Calculated properties

Ag2MgI4 in I-42m | r2SCAN | calculated min. direct gap: 2.85 eV
Sr2PBr in R-3m | r2SCAN+rVV10 | formation energy from the elements: -1.8 eV atom⁻¹
Mg2PN3 in Cmc2_1 | r2SCAN | V/N: 11 Å3/atom [expt.: volume = 10.87 Å³/atom (diffraction)]
SrCu2Ge2 in I4/mmm | r2SCAN | bulk modulus B0: 80 GPa
YInSe2 in R-3m | DD-r2SCANH with spin-orbit coupling | calculated E_gap: 1.4 eV